Calculated properties

Task: estimate the HSE06@PBE result for mercury telluride in P3221 (under biaxial strain of -1% in the (0001) plane).
Answer: calculated band gap 1.07 eV
In the lab, unstrained HgTe (F-43m) shows a band gap of 0 eV (a semimetal, at an unstated temperature).

Q: What does GW (G₀W₀@PBE) give for WMoS4 in P-6m2 (-1% uniaxial deformation along [1-100])?
A: The calculated band gap is 1.30 eV.
When unstrained WMoS4 (alloy, P63/mmc) is measured, the band gap is 1.4 eV (photoluminescence at ambient conditions).

Task: estimate the PW91 result for ZrTiGeSi3 in C2.
Answer: calculated band gap 0.00 eV

Q: What does r²SCAN+D3(BJ) give for MgCdZnSe3 in P3m1?
A: The calculated band gap is 1.46 eV.